Computed values

Experimentally, SrPo (Fm-3m) has a volume of 39.23 Å³/atom (diffraction). Within MS2, strontium polonide in Fm-3m is found to have a volume of 39.8 Å³/atom.